Crystal, Symmetry, System, Theory, Remark, Result, measured
Sn3S2Se4, P-3m1, -, rev-vdW-DF2, -, volume 25.2 Å³/atom, -
ω-tungsten diboride, -, -, GGA-PBEsol, -, bulk modulus 338 GPa, "bulk modulus = 349 GPa (powder, ultrasonic)"
Sc2InYN4, P2/m, -, GGA-PBEsol, -, calculated smallest direct gap 0.709 eV, -
Zr2FePt3, R-3m, -, GGA-PBEsol, -, lattice constant a 5.271 Å; lattice constant c 12.24 Å; density 13.93 g/cm³; mean distance to the nearest neighbour 2.678 Å; shortest distance from Zr to its first shell of neighbours 2.943 Å; longest distance from Zr to its first shell of neighbours 3.191 Å, -
GaAl2N3, Cm, +1% equibiaxial strain in (001), GGA-PBE, -, calculated band gap 3.03 eV, "GaAl2N3 (alloy, P63mc): band gap = 4.87 eV (film, optical transmittance and reflectance)"
NaIO2F2, Cmcm, +2.4% equibiaxial strain in (010), GGA-PBEsol, doubtful, mean distance to the nearest neighbour 1.970 Å; shortest distance from Na to its first shell of neighbours 2.326 Å; longest distance from Na to its first shell of neighbours 2.426 Å, -
CoVSi2, P4/mmm, -, GGA-PBE, -, density of states within about 0.2 eV of the Fermi level 0.874 states/eV per atom; mean Fermi velocity 1.973 10⁵ m/s, -
Ag2Li2Ta3NbO12, R3, -, HSE06@PBE, -, calculated smallest direct gap 4.077 eV, -
Li2GeWTe6, R3, -, rev-vdW-DF2, doubtful: it includes the strain energy of another functional's geometry, formation energy -0.13 eV/atom, -
Ti4Si3Ge, P2/m, uniaxial strain ε = +0.75% along [100], PET-MAD-S 1.6 (machine-learned potential), -, volume 14.9 Å³/atom, -
anatase HfO2, I41/amd, -, GGA-PBE, -, formation energy -3.62 eV/atom, HfO2 (phase not stated): formation enthalpy = -1110 kJ/mol
AlGaAsP, Pmm2, +2.4% equibiaxial strain in (010), r2SCAN+rVV10, -, volume 22.2 Å³/atom, -
LiNi2FeO4, P-42_1m, -, PBE+U, -, formation energy -1.32 eV/atom, -
NbPt2Si3, Pmc2_1, -, r²SCAN, -, formation energy -0.68 eV/atom, -
CdZn3Te4, P3m1, -, optB88-vdW, -, formation energy -0.44 eV/atom, -
Sr2LaRuO6, R-3, +1.5% equibiaxial strain in (11-20), GGA-PBE, -, "largest spin moment on one atom 1.565 μB; energy relative to the unstrained cell 3.655 meV/atom; mean in-plane stress, positive in tension 2.612 GPa", -
Na6NI3, Fm-3m, -, PET-MAD-S 1.6 (machine-learned potential), -, volume 30.3 Å³/atom, -
Sr3Ge2As4, P21/c, -, GGA-PBEsol, -, volume 26.9 Å³/atom, volume = 27.21 Å³/atom (diffraction)
HfZrN2F2, P-4m2, uniaxial strain ε = +3% along [110], GGA-PBE, -, "energy relative to the unstrained cell 11.48 meV/atom; uniaxial stress, positive in tension 11.61 GPa", -
V2CSi, Pmmn, at p = 3 GPa, GGA-PBEsol, doubtful: it relaxed to a cell whose proportions differ from the given one's by over 8%, density of states within about 0.2 eV of the Fermi level 0.758 states/eV per atom, -
B2PN, -, "sheet, +0.8% uniaxial strain along a shortest lattice vector", GGA-PBEsol, doubtful: the differences between the cells may be largely numerical noise or rounding, electron effective mass 0.55 m_e, -
Ge2BiSb3Se8, Cm, -, rev-vdW-DF2, -, mean distance from the Se site to its first shell of neighbours 2.882 Å, -
FeB-type titanium monosilicide, Pnma, "+1.6% uniaxial deformation along [010], cell otherwise fixed", PET-OMat-S (machine-learned potential), -, "energy relative to the unstrained cell 3.007 meV/atom; uniaxial stress, positive in tension 4.004 GPa", -
SnGe, P6_3mc, -, GGA-PBEsol, -, lattice constant a 4.311 Å; lattice constant c 7.092 Å; density 5.567 g/cm³; mean distance to the nearest neighbour 2.643 Å; shortest distance from Sn to its first shell of neighbours 2.643 Å; longest distance from Sn to its first shell of neighbours 2.657 Å, -
cinnabar cadmium telluride, -, lattice parameters set to HgTe values, MS2, -, calculated band gap 0.50 eV, unstrained CdTe (F-43m): band gap = 1.47 eV (direct)
Ti2W5, Fmmm, +2% uniaxial strain along [100], GGA-PBEsol, -, lattice constant a 3.210 Å; lattice constant b 4.459 Å; lattice constant c 30.92 Å; density 15.23 g/cm³; mean distance to the nearest neighbour 2.723 Å; shortest distance from Ti to its first shell of neighbours 2.735 Å, -
TiMoN2, P-3m1, "+3% uniaxial strain along [1-100], other dimensions held", GGA-PBE, -, mean distance to the nearest neighbour 2.164 Å; shortest distance from N to its first shell of neighbours 2.149 Å; longest distance from N to its first shell of neighbours 2.218 Å, -
TiTaC2, Pmmn, uniaxial strain ε = +0.8% along [100], MACE-MPA-0 (machine-learned potential), -, "energy relative to the unstrained cell 1.051 meV/atom; uniaxial stress, positive in tension 3.954 GPa", -
PtPd5Ge2Si, Pm, -, MACE-MPA-0 (machine-learned potential), -, formation energy -0.57 eV/atom, -
ZrTiC2, P4/mmm, -, r2SCAN+rVV10, -, volume 11.7 Å³/atom, -
zinc-blende VN, F-43m, -, PET-OMat-S (machine-learned potential), not the ground state, volume 11.0 Å³/atom, VN (Fm-3m): volume = 8.77 Å³/atom (diffraction)
WReS4, P-3m1, -, rev-vdW-DF2, doubtful, density of states within about 0.4 eV of the Fermi level 0.458 states/eV per atom, -